DFT results

| Formula | Space group | Functional | Result | expt. |
|---|---|---|---|---|
| KCdAu3(CN)6 | P312 | r²SCAN | V/N 19.7 Å^3/atom | volume 19.72 Å³/atom (300 K, diffraction) |
| TlLiNa$_{2}$F$_{6}$ | P2$_{1}$/c, no. 14 | r²SCAN | effective mass of electrons 0.90 m_e | - |
| La5N4F | Immm | r²SCAN | calculated E$_{gap}$ 0.00 eV | - |
| Sn$_{5}$Mn$_{3}$Br$_{16}$ | Cm, no. 8 | r²SCAN+U+rVV10 | magnitude of m$_{s}$(Mn) with SOC 4.56 μB; net spin moment with SOC 5.00 μB per formula unit | - |